Calculated properties

Sn2PO4Cl in Ama2, +0.8% biaxial strain parallel to (001)
functional: PET-OMAD-S (machine-learned potential)
cell volume per atom: 17.5 Å³/atom
experimental value: unstrained Sn2PO4Cl (Ama2): volume = 17.37 Å³/atom (diffraction)

Hg5S4Se in R3m
functional: PET-MAD-S 1.6 (machine-learned potential)
cell volume per atom: 26.9 Å³/atom

Pb2CGe in R3m
functional: PET-OMat-S (machine-learned potential)
cell volume per atom: 26.1 Å³/atom

perovskite lanthanum scandate, -1% biaxial strain parallel to (001)
functional: PBEsol
effective mass of electrons: 1.19 m₀

AlRhCu in Pmmm
functional: r2SCAN
calculated band gap: 0.00 eV

KBiSn2O6 in Amm2
functional: r2SCAN
harmonic mean of the directional hole effective masses: 1.614 m₀

ordered In0.5Ga0.5As in P3m1
functional: PBE
cell volume per atom: 26.7 Å³/atom

epsilon-indium monoselenide in P-6m2
functional: PBE+D3(BJ)
remark: doubtful: the gap is so narrow that the bands may be inverted
harmonic mean of the directional hole effective masses: 0.094 m₀
experimental value: InSe (hexagonal): hole mass = 0.5 m_e (in the basal plane)